Computed values

1. MnFeAl (space group I4mm, tetragonal): DFT (PBEsol) longitudinal speed of sound in a polycrystal 6.832 km/s, transverse speed of sound in a polycrystal 3.741 km/s, elastic Debye temperature 556.1 K
2. CoPt3Cu3Ni (space group C2, monoclinic): r2SCAN meta-GGA density of states within about 0.4 eV of the Fermi level 0.743 states/eV per atom, spin polarisation near the Fermi level -49.08 %, largest spin moment on one atom 2.113 μB
3. Ta6V7(10-11) slab (space group R-3m, rhombohedral), 8.5 Å film: r2SCAN meta-GGA theoretical band gap 0.00 eV
4. double perovskite barium calcium tungsten oxide(110) slab (space group Fm-3m, cubic), 8.9 Å film: DFT (PBEsol) surface energy 1.00 J/m2
5. indium(II) telluride (space group R-3m, rhombohedral), nanosheet, 3 layers: rVV10 cleavage energy 0.33 J/m2
6. gallium sesquiselenide (space group C2/m, monoclinic), nanosheet, 2 layers: r²SCAN+D3(BJ) ionization energy 5.47 eV
7. ScFeSi(100) slab (space group I4/mmm, tetragonal), 7.7 Å film: DFT (PBEsol) mean distance to the nearest neighbour 2.390 Å, distance between the film's outermost nuclei 5.871 Å, shortest distance between two atoms 2.272 Å
8. AuSnSb (space group F-43m, cubic): HSE06 hybrid DFT density of states within about 0.4 eV of the Fermi level 0.306 states/eV per atom
9. Ca3Ag4Al7 (space group P-1, triclinic): r2SCAN meta-GGA density of states within about 0.4 eV of the Fermi level 0.355 states/eV per atom
10. TiVN2 (space group P4/mmm, tetragonal): DFT-LDA density of states within about 0.4 eV of the Fermi level 0.622 states/eV per atom, energy of mixing from TiN and VN in the Fm-3m structure 11.11 meV/atom
11. Pd3AuZn4 (space group P4/mmm), (110) surface, 10.2 Å film: r2SCAN meta-GGA theoretical band gap 0.00 eV
12. MgLa2Pt3Sn4 (space group P-4m2, tetragonal), neutral antisite Mg on the Sn sublattice (site 3 of 3), 30-atom cell, from the pure elements: r2SCAN meta-GGA defect formation energy 1.18 eV
13. Ag2Cu3Al2(001) slab (space group C2/m, monoclinic), 13.8 Å film: DFT (PBEsol) surface energy 1.25 J/m2
14. ordered Mg0.5Zn0.5O(100) slab (space group Pmma, orthorhombic), 10.6 Å film: GW (G0W0 from r²SCAN) theoretical smallest direct gap 5.013 eV; vs experiment: Mg0.5Zn0.5O (alloy, P63mc): band gap = 4.5 eV (film)
15. In4N3P (space group P3m1, trigonal), Cd at the In position (site 2 of 4), 1 in 16: r2SCAN meta-GGA density of states within about 0.4 eV of the Fermi level 0.078 states/eV per atom
16. ScCu5 (space group F-43m): HSE06 hybrid DFT bulk modulus 113 GPa
17. NbRu2Al(110) slab (space group P4/mmm, tetragonal), 4.4 Å film: DFT-LDA (remark: doubtful: it includes the strain energy of another functional's geometry) surface energy 2.71 J/m2
18. Hf2PtSe4Te2 (space group Cm, monoclinic), nanosheet, 1 layer: DFT-LDA (remark: doubtful: it includes the strain energy of another functional's geometry) energy of formation -0.76 eV/atom
19. Ca2Zn3Al (space group Cm), Ag substituting for Zn (site 1 of 3), 16.7% Ag: r2SCAN meta-GGA density of states within about 0.4 eV of the Fermi level 0.449 states/eV per atom
20. ZrSn3S6Se2 (space group P3m1, trigonal): r²SCAN+D3(BJ) lattice constant a 3.697 Å, lattice constant c 24.12 Å
21. VWSn (space group I4/mmm, tetragonal), Ti at the vanadium position, 1 in 10: DFT (PBEsol) density of states within about 0.4 eV of the Fermi level 0.854 states/eV per atom
22. CdZn3S2Se2 (space group Cm), Cu substituting for Cd, 1 in 4: r²SCAN+rVV10+SOC (remark: doubtful: it includes the strain energy of another functional's geometry) substitution energy 1.52 eV
23. MgPd5Al4 (space group P4/mmm), (101) surface, 8.9 Å film: HSE06 hybrid DFT (remark: doubtful: it includes the strain energy of another functional's geometry) surface energy 1.78 J/m2
24. RbAg3Se2(100) slab (space group C2/m, monoclinic), 15.0 Å film: r2SCAN meta-GGA surface energy 0.48 J/m2
25. LaScFe2O6 (space group R3, rhombohedral), neutral antisite Sc on the Fe sublattice (site 1 of 2), 40-atom cell: r²SCAN0 (remark: doubtful) theoretical widest gap near the Fermi level 4.220 eV, theoretical gap between filled and empty levels 4.220 eV, net spin moment of the cell 25 μB, largest spin moment on one atom 4.285 μB
26. CoCu3In6(11-20) slab (space group P3m1, trigonal), 8.9 Å film: DFT (PBEsol) surface energy 0.82 J/m2
27. K2ZrTaO6 (space group Fm-3m, cubic), Sn at the Zr position, 1 in 4: HSE06 hybrid DFT density of states within about 0.4 eV of the Fermi level 0.397 states/eV per atom
28. TiMo6Al (space group C2/m, monoclinic): DFT (PBEsol) density of states within about 0.4 eV of the Fermi level 0.717 states/eV per atom
29. Hf4Nb2C3N3 (space group P2/m), neutral Hf-on-Nb antisite (next to 4 C and 2 N), 24-atom cell: DFT (PBEsol) density of states within about 0.4 eV of the Fermi level 0.284 states/eV per atom
30. BaAl2Se2Te2 (space group Cccm): DFT-LDA volume 30.2 Å³/atom
31. Pt3PdNi4 (space group P4mm, tetragonal): EAM (force field) bulk modulus 201 GPa
32. MnBiO4(110) slab (space group I41/amd, tetragonal), 10.2 Å film: HSE06 hybrid DFT net moment 0.33 μB/atom